DFT results

Within DFT-LDA, SnSi4C [Imm2] is found to have a D(E) averaged from about 0.2 eV below to about 0.2 eV above EF of 0.171 states/eV per atom. Within DFT-LDA, SnPtS2Te2 [P2/m] ((001) plane strained biaxially by +1.2%) is found to have a D(E) averaged from about 0.2 eV below to about 0.2 eV above EF of 0.279 states/eV per atom, a strain energy of 1.385 meV/atom and a ⟨σ∥⟩ (tension positive) of 0.964 GPa. Ga2Mg5Bi [I4/mmm] (-0.8% biaxial strain in the (001) plane) was studied in r2SCAN+rVV10, where its D(E) averaged from about 0.2 eV below to about 0.2 eV above EF equals 0.375 states/eV per atom. Within DFT (PBEsol), Ru2AgNiAl4 [P4mm] is found to have a D(E) averaged from about 0.2 eV below to about 0.2 eV above EF of 0.501 states/eV per atom, a Hill shear modulus of 82.89 GPa, a Young's modulus E in the Hill approximation of 212.8 GPa, an elastic modulus C11 of 275.6 GPa, an elastic modulus C12 of 113.5 GPa and an elastic modulus C13 of 125.8 GPa. Within MS0, Pd5Au [P4/mmm] is found to have a D(E) averaged from about 0.2 eV below to about 0.2 eV above EF of 1.461 states/eV per atom. Within OFR2, Sb2AlNAs2 [P-3m1] is found to have a D(E) averaged from about 0.2 eV below to about 0.2 eV above EF of 0.248 states/eV per atom. Within WC, CrHfPt6 [P4/mmm] is found to have a D(E) averaged from about 0.2 eV below to about 0.2 eV above EF of 0.978 states/eV per atom, a near-EF spin polarization of 52.55 % and a maximum site-projected spin moment of 3.151 μB. Within HSE06 hybrid DFT, B2 NiMn (+1% biaxial strain in (001), no Poisson relaxation) is found to have a D(E) averaged from about 0.2 eV below to about 0.2 eV above EF of 0.126 states/eV per atom, a near-EF spin polarization of 100 % and a maximum site-projected spin moment of 4.008 μB. CoNiP [P4/nmm] ((100) plane strained biaxially by +1.5%) was studied in DFT (PBEsol) (remark: doubtful: the average over energy may be far from the value at the Fermi level itself, and can even change the other way), where its D(E) averaged from about 0.2 eV below to about 0.2 eV above EF equals 0.219 states/eV per atom. Within AM05, Ti4FeC2N3 [R3m] is found to have a D(E) averaged from about 0.2 eV below to about 0.2 eV above EF of 0.207 states/eV per atom. Within HISS, NbAuGa [P63/mmc] is found to have a D(E) averaged from about 0.2 eV below to about 0.2 eV above EF of 0.383 states/eV per atom. Within rVV10, SbBSe [R-3m] (+4.5% biaxial strain in (0001), no Poisson relaxation) is found to have a D(E) averaged from about 0.2 eV below to about 0.2 eV above EF of 0.154 states/eV per atom, a strain energy of 36.38 meV/atom and a ⟨σ∥⟩ (tension positive) of 5.854 GPa. Within HSE06+D3(BJ), Ta2HfS2Se4 [P3m1] is found to have a D(E) averaged from about 0.2 eV below to about 0.2 eV above EF of 0.385 states/eV per atom. Within AM05, La2YBiSb [Pmc21] is found to have a D(E) averaged from about 0.2 eV below to about 0.2 eV above EF of 1.099 states/eV per atom. Within DFT (PBEsol), Nb2Re7 [P-3m1] is found to have a D(E) averaged from about 0.2 eV below to about 0.2 eV above EF of 0.842 states/eV per atom. NbMoN2 [P-6m2] was studied in optB88-vdW, where its D(E) averaged from about 0.2 eV below to about 0.2 eV above EF equals 0.473 states/eV per atom, its mean Fermi velocity ⟨vF⟩ equals 4.680 10⁵ m/s, its Hill shear modulus equals 182.3 GPa, its Young's modulus E in the Hill approximation equals 460.6 GPa, its elastic modulus C11 equals 565.8 GPa and its elastic modulus C12 equals 168.1 GPa. Within DFT-LDA, HfFe2In [P4/mmm] (in the unit cell of TiFe2In) is found to have a D(E) averaged from about 0.2 eV below to about 0.2 eV above EF of 1.162 states/eV per atom, a mean Fermi velocity ⟨vF⟩ of 1.877 10⁵ m/s, a near-EF spin polarization of -49.63 %, a maximum site-projected spin moment of 0.359 μB, a MAE per atom (> 0 for easy axis) of 0.026 meV/atom and a MCA energy density (+ easy axis, − easy plane) of 0.317 MJ/m³. Within MS2, KZrS2 [R-3m] is found to have a D(E) averaged from about 0.2 eV below to about 0.2 eV above EF of 0.447 states/eV per atom and a mean Fermi velocity ⟨vF⟩ of 4.710 10⁵ m/s. AgCo2Cu2Al5 [C2/m] was studied in TM, where its D(E) averaged from about 0.2 eV below to about 0.2 eV above EF equals 0.466 states/eV per atom. Within rSCAN, WVSe4 [Cmm2] is found to have a D(E) averaged from about 0.2 eV below to about 0.2 eV above EF of 0.486 states/eV per atom. NbIr2Co [Cmcm] was studied in HSEsol, where its D(E) averaged from about 0.2 eV below to about 0.2 eV above EF equals 0.306 states/eV per atom. Within DFT (PBEsol), Sc5IrIn4 [P4/mmm] (+0.5% biaxial strain in the (001) plane) is found to have a D(E) averaged from about 0.2 eV below to about 0.2 eV above EF of 0.807 states/eV per atom, a strain energy of 0.158 meV/atom and a ⟨σ∥⟩ (tension positive) of 0.418 GPa. Au6CdSb [Pmm2] was studied in PBEsol+D3(BJ), where its D(E) averaged from about 0.2 eV below to about 0.2 eV above EF equals 0.257 states/eV per atom. Within DFT-LDA, bcc Fe [Im-3m] (+3% biaxial strain in the (110) plane) is found to have a D(E) averaged from about 0.2 eV below to about 0.2 eV above EF of 0.981 states/eV per atom, a mean Fermi velocity ⟨vF⟩ of 4.116 10⁵ m/s, a near-EF spin polarization of 39.96 %, a maximum site-projected spin moment of 2.068 μB, a MAE per atom (> 0 for easy axis) of -0.033 meV/atom and a MCA energy density (+ easy axis, − easy plane) of -0.482 MJ/m³. Experiment gives unstrained Fe (Im-3m) an ordered moment of 2.2 μB (for Fe, neutron scattering). Experiment gives unstrained Fe (α, Im-3m) a magnetic anisotropy constant of 0.048 MJ/m³. YTi2N3 [I4/mmm] ((001) plane strained biaxially by +1%) was studied in SCAN (remark: doubtful: the average over energy may be far from the value at the Fermi level itself, and can even change the other way), where its D(E) averaged from about 0.2 eV below to about 0.2 eV above EF equals 0.408 states/eV per atom. Within HSE06 hybrid DFT, Ca2IrO4 [I4/mmm] (remark: doubtful: the cell isn't fully relaxed) is found to have a D(E) averaged from about 0.2 eV below to about 0.2 eV above EF of 0.368 states/eV per atom, an elastic modulus C11 of 137.7 GPa, an elastic modulus C12 of 288.6 GPa, an elastic modulus C13 of 83.27 GPa, an elastic modulus C33 of 314.7 GPa and an elastic modulus C44 of 62.78 GPa. Within DFT-LDA, Au4Sn3Sb [I4/mmm] is found to have a D(E) averaged from about 0.2 eV below to about 0.2 eV above EF of 0.449 states/eV per atom. HfTi2Cr2N5 [R3m] (+2.4% biaxial strain in (0001), no Poisson relaxation) was studied in HSE06 hybrid DFT, where its D(E) averaged from about 0.2 eV below to about 0.2 eV above EF equals 0.166 states/eV per atom, its near-EF spin polarization equals -15.56 %, its maximum site-projected spin moment equals 2.639 μB, its strain energy equals 22.98 meV/atom and its ⟨σ∥⟩ (tension positive) equals 14.93 GPa. monoclinic BaBiO3 [C2/m] (shear strain of +3.6% between the [010] and [100] directions) was studied in DFT (PBEsol), where its D(E) averaged from about 0.2 eV below to about 0.2 eV above EF equals 0.045 states/eV per atom, its strain energy equals 2.366 meV/atom and its shear stress component equals 1.103 GPa. Within HSE06 hybrid DFT, InAl2N2P [P3m1] is found to have a D(E) averaged from about 0.2 eV below to about 0.2 eV above EF of 0.035 states/eV per atom. InGa2NAs2 [Imm2] was studied in PBEsol+D3(BJ), where its D(E) averaged from about 0.2 eV below to about 0.2 eV above EF equals 0.079 states/eV per atom. Ru2Co2Ni3 [Cmmm] was studied in HSE06 hybrid DFT, where its D(E) averaged from about 0.2 eV below to about 0.2 eV above EF equals 0.309 states/eV per atom, its near-EF spin polarization equals -17.43 % and its maximum site-projected spin moment equals 2.201 μB.